Computed values

## Ti3La4O8S4 (C2)
HSE06 results
enthalpy of formation: -3.0 eV/atom

## Ni6Pr12Ge (Im-3)
r2SCAN results
modulus of rigidity (G): 12 GPa
E: 34 GPa

## CuSr15Ge16O48 (I4mm)
r2SCAN results
remark: the magnetic order is undecided
magnetic moment: 0.0 Bohr magnetons per atom

## GaV7 (I4/mmm)
PBEsol results
mass density: 6.74 g/cc
decomposition energy ΔEd (compound minus competing phases): 63 meV per atom
density of states at the Fermi level: 1.55 per eV per atom

## ordered Mg0.25Zn0.75Te (I-42m)
HSE06 results
calculated direct gap Eg^dir: 2.45 eV
measured: Mg0.25Zn0.75Te (alloy, F-43m): band gap 2.4 eV (UV-vis-NIR transmittance)

## NiSi64 (R-3m), iron interstitial defect
r2SCAN results
Eb of one added Fe atom: -1.31 eV
lattice volume expansion due to a single iron interstitial: -0.8 Å³
change in the cell's net magnetic moment due to a single iron interstitial: 2 Bohr magnetons

## Al2MgGeN4 (I-42m)
HSE06 results
calculated band gap Eg: 4.7 eV

## wurtzite zinc telluride (P63mc)
r²SCAN+rVV10 results
calculated direct gap Eg^dir: 1.88 eV
measured: ZnTe (P63mc): band gap 2.3 eV (nanostructure, micro-photoluminescence of single nanowires at room temperature)

## Ca2FeNi16 (R3m)
r2SCAN results
V/N: 12 Å3/atom

## Bi6Ni10Sr (Pnma)
r2SCAN results
r2SCAN-calculated hydrogen adsorption energy ΔE_H: -0.516 eV

## Hf16Sc7PdN16 (Fmmm), spin polarisation off
r2SCAN results
mass density: 10.36 g/cc
cohesive energy of the solid: 6.77 eV/atom
density of states at the Fermi level: 0.41 per eV per atom

## (101)-oriented PdBaP2O7 surface (Pnma)
r2SCAN results
surface energy: 0.7 J/m2

## MgHg4In2Te8 (I-4m2)
r²SCAN+rVV10 results
bulk modulus B0: 34 GPa

## (0001)-oriented In2MgGeO6 surface (R3)
r2SCAN results
surface energy: 1.3 J/m2

## Ga2InSb3 (Cc)
r²SCAN+rVV10 results
mass density: 5.65 g/cc
decomposition energy ΔEd (compound minus competing phases): 7 meV per atom
cohesive energy of the solid: 3.05 eV/atom

## Al2FeHf6 (P-62m)
r2SCAN results
modulus of rigidity (G): 65 GPa
E: 164 GPa

## MoSmO4Cl (C2/m)
HSE06 results
remark: 4f levels left out
calculated direct gap Eg^dir: 4.42 eV
calculated band-gap energy (incl. SOC): 4.04 eV

## InZnCu14 (P4/mmm)
r2SCAN results
bulk modulus B0: 150 GPa

## TcSn7Zn8Cu8Ag8Se32 (C2)
r²SCAN+rVV10 results
remark: the magnetic order is undecided
magnetic moment: 0.0 Bohr magnetons per atom

## AlCdMg14 (P-6m2)
r2SCAN results
relative area of the {0001} form in the equilibrium morphology: 24.3 %

## (111)-oriented Cu15Si4 surface (I-43d)
RPBE results
Ead of H using RPBE: -0.32 eV
OH adsorption energy (RPBE): -0.08 eV
RPBE adsorption energy of H relative to that of OH: -0.24 eV

## CeRuB2 (Pnma)
r2SCAN results
modulus of rigidity (G): 91 GPa
E: 236 GPa

## Zn2CaF6 (Pbcn)
HSE06 results
calculated direct gap Eg^dir: 6.96 eV

## AuCa2N (Cmcm)
r2SCAN results
V/N: 20 Å3/atom
measured: volume 19.89 Å³/atom (diffraction)

## PtLaSbO6 (P312)
r²SCAN (on a learned potential's structures, which DFT didn't relax again where its forces were small, with any size correction from that potential's own relaxations) results
remark: here with no correction for the supercell's size
interstitial Cu migration barrier along the lowest-energy path: 0.382 eV

## Gd2OSeF2 (P63/m)
r2SCAN results
modulus of rigidity (G): 51 GPa
E: 129 GPa

## (001)-oriented OsLaGe3 surface (I4mm)
r2SCAN results
surface energy: 1.2 J/m2

## GaZn2Ag8 (C2/m)
r2SCAN results
H2O adsorption energy (r2SCAN): -0.26 eV
NH3 adsorption energy (r2SCAN): -0.49 eV
ΔEad(H2O) − ΔEad(NH3) from DFT with r²SCAN: 0.238 eV

## W7Sn8AgO32 (P1)
r2SCAN results
bulk modulus B0: 72 GPa

## Sc6O (R-3)
r²SCAN+rVV10 results
modulus of rigidity (G): 41 GPa
E: 104 GPa

## Zn5Al2S8 (I-4m2)
r²SCAN+rVV10 results
modulus of rigidity (G): 34 GPa
E: 88 GPa

## MgZnS2 (P-4m2), (112) surface
r²SCAN+rVV10 results
ionisation energy: 6.5 eV